At the PBEsol level, a substitutional Cr impurity at the vanadium site (6-fold site) in Ta₄V₉ [R3̄m, No. 166] (1 of 36 replaced) shows an electronic DOS in a window of about ±0.4 eV centered on the Fermi energy of 1.115 states/eV per atom. At the PBEsol level, a (112̄0)-oriented SnGeSiO₆ surface [P312, No. 149] (9.6 Å slab) shows an ionisation energy of 7.82 eV. At the rSCAN level, Cd₆S₂SeTe₃ [Cm, No. 8] shows a calculated band gap Eg of 0.77 eV. According to PBEsol, a substitutional La impurity at the Gd site in GdP₅ [P2₁/m, No. 11] (1 of 6 replaced) has a calculated HOMO-LUMO gap of 0.000 eV. At the r2SCAN level, a film with its surfaces parallel to the (112̄0) planes of MgTi₃O₆ (thickness t ≈ 8 Å (ordered-cell indices), Se substitution at the outermost O sites) shows an ionisation energy of 5.28 eV. At the optB86b-vdW level, Sr substituting for Ba in BaLa2O4 [Fd-3m] (1 in 4) (remark: doubtful: it includes the strain energy of another functional's geometry) shows a substitutional energy of 0.02 eV. According to LDA, a (112̄0)-oriented SrZnO₂ surface [R3̄m, No. 166] (7.6 Å slab) has a calculated band gap Eg of 2.22 eV. Experimentally, SrZnO2 (Pnma) has a band gap of 3.95 eV (nanostructure, optical absorption edge). According to HSE03, the (100) surface of B19 MoRh [Pmma] (11.0 Å film) (remark: doubtful: it includes the strain energy of another functional's geometry) has a surface formation energy of 2.55 J/m^2. At the MEAM (force field) level, Mn₂Co [I4₁/amd, No. 141] (remark: not the ground state) shows a bulk modulus B of 161 GPa. At the SevenNet-0 (machine-learned potential) level, Ag3SeF2 [Immm] (remark: doubtful: it relaxed to a cell whose proportions differ from the given one's by over 8%; without LO-TO splitting) shows a maximum zone-center phonon frequency (no LO-TO splitting) of 231 cm-1. At the r2SCAN level, the (010) surface of MnVSb2O8 [Cmmm] (9.8 Å film) shows a net spin moment of 0.50 Bohr magnetons per atom. At the SOGGA level, a substitutional Pd impurity at the Ir site in HfIrCu₄ [F4̄3m, No. 216] (1 of 4 replaced) shows a substitutional energy of -0.42 eV. At the mBEEF level, RbTlIn₂Cl₄ [P2/m, No. 10] shows a V/N of 35.4 Å³ per atom. According to HSE06, the (010) surface of Pd4BiAs3 [Imm2] (12.0 Å film) (remark: doubtful: it includes the strain energy of another functional's geometry) has a surface formation energy of 0.95 J/m^2. According to r2SCAN, the (101) surface of PuIn [P4/mmm] (10.5 Å film) has a WF of 3.54 eV. At the r²SCAN+D3(BJ) level, a freestanding sheet of HfZr₂TiS₈ [P2, No. 3] (layer count 1) shows a conduction band minimum below the vacuum level of 5.50 eV. At the N12 level, a neutral W vacancy (site 2 of 3) in NbW₆Mo [P4/mmm, No. 123] (32-site supercell) shows an electronic DOS in a window of about ±0.4 eV centered on the Fermi energy of 0.536 states/eV per atom. At the r2SCAN level, a neutral Zn vacancy (14-fold site) in BaLa₂Zn₃ [P4/mmm, No. 123] (24-site supercell) shows an average outward breathing displacement of the defect's nearest neighbours of 0.006 Å and a maximum host-atom displacement of 0.046 Å. At the PBEsol level, the (100) surface of NaAg2AsO4 [I-42m] (12.3 Å film) shows an ionisation energy of 5.69 eV. According to PBEsol, a (100)-oriented ScSeS surface [P2₁, No. 4] (3.7 Å slab) (remark: doubtful: the cell's symmetry or starting geometry may have kept it from a lower structure) has a WF of 4.50 eV. According to rMS-RPBEl, a neutral Tl vacancy in a sheet of RuTlOCl₄ (28-site supercell) has an electronic DOS in a window of about ±0.4 eV centered on the Fermi energy of 0.461 states/eV per atom. At the r2SCAN level, a (112̄0)-oriented NiPtO₃ surface [R3̄, No. 148] (7.7 Å slab) (remark: not the ground state) shows a surface formation energy of 1.89 J/m^2. According to BEEF-vdW, a (100)-oriented TaV₂Co₅ surface [I4/mmm, No. 139] (5.4 Å slab) has a net spin moment of 0.27 Bohr magnetons per atom. At the vdW-DF3-opt2 level, a neutral Ge vacancy (next to 4 Si) in Si₂GeSn [Pmm2, No. 25] (32-atom cell, chemical potentials of the pure elements) (remark: doubtful: it includes the strain energy of another functional's geometry) shows an E_f of 2.61 eV.